Calculated properties

Within r2SCAN, antifluorite magnesium stannide (#225) is found to have an electronic permittivity of 14.7. Experiment gives it an electronic permittivity of 16.4 (near-infrared refractive index). Within HISS, MnPSe3 (R-3) (on the r2SCAN+rVV10 structure) is found to have a calculated least direct gap of 2.89 eV. As measured, it has a band gap of 2.27 eV (rhombohedral van der Waals layered, optical absorption). Within B3LYP, body-centered orthorhombic beryllium hydride is found to have a calculated least direct gap of 7.79 eV. pyrite-type zinc disulfide was studied in HSE06, where its lattice constant a equals 5.962 Å. Experimentally, it has a = 5.954 Å. Within HSE06, rock salt europium sulfide is found to have an elastic constant C33 of 121 GPa, an elastic constant C44 of 28.2 GPa and an elastic constant C66 of 28.2 GPa. In experiments on EuS (Fm-3m), the C44 is 27.3 GPa (cubic, 77 K). beta-gallium oxide (#12) was studied in PBE, where its elastic constant C33 equals 309 GPa, its elastic constant C44 equals 43.0 GPa and its elastic constant C66 equals 89.0 GPa. Within rev-vdW-DF2, rock salt titanium nitride (#225) (remark: the same as without the splitting, since it is a metal in rev-vdW-DF2) is found to have a highest phonon at Γ with LO-TO splitting of 526 cm⁻¹. Within G0W0 and the Bethe-Salpeter equation, for the lowest exciton, which may be dark or indirect, C12A7 (Ca12Al14O33) (#82) (using the r²SCAN-relaxed structure) is found to have a calculated optical gap of 3.36 eV. When Ca12Al14O33 (C12A7, I-43d) is measured, the band gap is 7.0 eV. Within PBE+D3, Lu5Ge3 (#193) is found to have an energy of formation of -0.83 eV per atom. Experiment gives it a formation enthalpy of -744.8 kJ/mol (298.15 K). tetragonal potassium superoxide (#139) was studied in HSE06, where its calculated least direct gap equals 2.04 eV. Within r2SCAN+rVV10, CsCl-type ammonium chloride (#215) is found to have an isotropic shear modulus of 15.8 GPa, an isotropic Young's modulus of 40.0 GPa, an isotropic Poisson's ratio of 0.270, an elastic constant C11 of 50.0 GPa, an elastic constant C12 of 18.5 GPa and an elastic constant C13 of 18.5 GPa. KDP-type ammonium dihydrogen arsenate was studied in LAK, where its energy of formation equals -0.95 eV per atom. Experimentally, NH6AsO4 (I-42d) has a formation enthalpy of -1059.8 kJ/mol, or -0.91534 eV/atom (single crystal, 298.15 K).